Computed values

TlIn(CN₂)₂ in I-42d was studied in r²SCAN+rVV10, where its D_calc equals 4.90 g/cm3, its energy above the convex hull of competing phases equals 109 meV atom⁻¹ and its cohesive energy E_c equals 4.90 eV atom⁻¹. WTe₂I in Pmmn was studied in r²SCAN+rVV10, where its magnetization M equals 0.00 μ_B/atom. Within DFT-PBE, LiScZn₂Si₂ in P-3m1 (remark: metallic, and in good metals electrons carry most of the heat) is found to have an average sound velocity v_m of 3.77 km s⁻¹, a maximum speed of sound in any direction of 6.61 km s⁻¹, a minimum acoustic velocity v_min over all propagation directions of 3.00 km s⁻¹, an acoustic impedance Z (polycrystal) of 24.2 MRayl and a minimum lattice thermal conductivity at 300 K (Cahill model) of 0.98 W m⁻¹ K⁻¹. SiPH6I in Cmc21 was studied in r²SCAN+D4, where its E_f equals -0.08 eV atom⁻¹. NO3Br in P212121 was studied in r²SCAN+rVV10, where its E_f equals -0.08 eV atom⁻¹. chalcopyrite cadmium germanium diphosphide in I-42d was studied in r²SCAN+D4, where its volume per atom equals 22.2 Å3/atom. In experiments on it, the volume is 22.15 Å³/atom (diffraction). C11b HfPd₂ was studied in DFT (r2SCAN), where its volume per atom equals 16.8 Å3/atom. Within DFT (r2SCAN), NaTbO₂ in C2 is found to have an E_f of -3.05 eV atom⁻¹. LiScSn in P6₃/mmc was studied in DFT-PBE, where its D_calc equals 4.66 g/cm3, its energy above the convex hull of competing phases equals -29 meV atom⁻¹, its cohesive energy E_c equals 3.55 eV atom⁻¹ and its density of states at the Fermi energy equals 0.36 per eV per atom. Cu₄VCl₇ in F-43m was studied in r²SCAN+U, where its volume per atom equals 23.2 Å3/atom. ScAuGe in P-6m2 was studied in DFT (r2SCAN), where its D_calc equals 9.36 g/cm3, its cohesive energy E_c equals 4.55 eV atom⁻¹ and its density of states at the Fermi energy equals 0.13 per eV per atom. Within r²SCAN+rVV10, MnNiP in P4/mmm is found to have a largest atom-resolved magnetic moment of 3.66 μB, a J_s of 0.00 T, an abs((N_↑ − N_↓)/(N_↑ + N_↓)) at E_F of 0.0 % and a min(E_non-FM) − E_FM of -84.3 meV per magnetic atom. zinc manganese oxide in I4₁/a (double counting: following, kelvin: 600) was studied in PBEsol+DMFT at 600 K, where its share of the density of states projected onto magnetic ions at the poorer gap edge in dynamical mean-field theory (0 if there is no gap or a wide band sets it) equals 62 %. Ag2RuNbO6 in R3 was studied in DFT (r2SCAN), where its magnetization M equals 0.00 μ_B/atom. Na₃BaIO₆ in C2 was studied in the learned potential PET-MAD, where its MLIP energy of the lowest competing structure found relative to the crystal (both relaxed with the same MLIP) equals -123 meV atom⁻¹. Within DFT (r2SCAN), Sr₂VReO₆ in Fm-3m is found to have a largest atom-resolved magnetic moment of 1.13 μB, a J_s of 0.00 T and an abs((N_↑ − N_↓)/(N_↑ + N_↓)) at E_F of 0.0 %. Within r²SCAN+rVV10, Y₂CF₂ in R-3m is found to have a D_calc of 4.83 g/cm3, an energy above the convex hull of competing phases of 90 meV atom⁻¹ and a cohesive energy E_c of 6.29 eV atom⁻¹. PrCd₃As₃ in P6₃/mmc was studied in hybrid DFT (HSE06) (remark: 4f levels left out), where its calculated minimum direct band gap equals 0.80 eV. Within DFT (r2SCAN), K2RuNbO6 in Fm-3m is found to have a magnetization M of 0.00 μ_B/atom. Within DFT (r2SCAN), B32 LiCd is found to have a D_calc of 5.34 g/cm3, a cohesive energy E_c of 1.59 eV atom⁻¹ and a density of states at the Fermi energy of 0.31 per eV per atom. CsSiO2(OH) in Cc was studied in r²SCAN+rVV10, where its magnetization M equals 0.00 μ_B/atom. BaNb₇O₉ in P4/mmm was studied in DFT (r2SCAN), where its calculated bandgap equals 0.00 eV. Within DFT-PBE, lutetium orthoniobate in P2/c is found to have a volume per atom of 12.1 Å3/atom. Within DFT (r2SCAN), CoSiP in Pmn21 (no spin) is found to have a shear modulus of 68 GPa and an elastic modulus (E) of 180 GPa. Within DFT (r2SCAN), Pd₅Cu₁₀Sn₃ in P4mm is found to have an E_f of -0.16 eV atom⁻¹. Within hybrid DFT (HSE06), nickel thiophosphate in C2/m is found to have a calculated minimum direct band gap of 3.05 eV. Measurements on NiPS3 (C2/m) find a band gap of 1.8 eV (monoclinic layered, single crystal, spectroscopic ellipsometry). barium carbonate in P2₁3 was studied in DFT-PBE, where its magnetization M equals 0.00 μ_B/atom. CaTi4O9 in P4 was studied in DFT (r2SCAN), where its D_calc equals 3.98 g/cm3 and its cohesive energy E_c equals 6.48 eV atom⁻¹. Na₄LiAu₃O₄ in Pmn2₁ was studied in HSE06, on r²SCAN's cells, where its volume deformation potential a_V of the HSE06 gap equals 2.81 eV and its rate of change of the HSE06 band gap with pressure equals -57.6 meV per GPa. Within r²SCAN+rVV10, Rb₄SbBr in P4/mmm is found to have a magnetization M of 0.00 μ_B/atom. ordered CaHf₀.₅Ti₀.₅O₃ in P2₁/c was studied in DFT (r2SCAN), where its D_calc equals 5.61 g/cm3, its energy above the convex hull of competing phases equals 12 meV atom⁻¹ and its cohesive energy E_c equals 6.76 eV atom⁻¹. Within hybrid DFT (HSE06), defect chalcopyrite cadmium gallium telluride is found to have a calculated bandgap of 2.01 eV.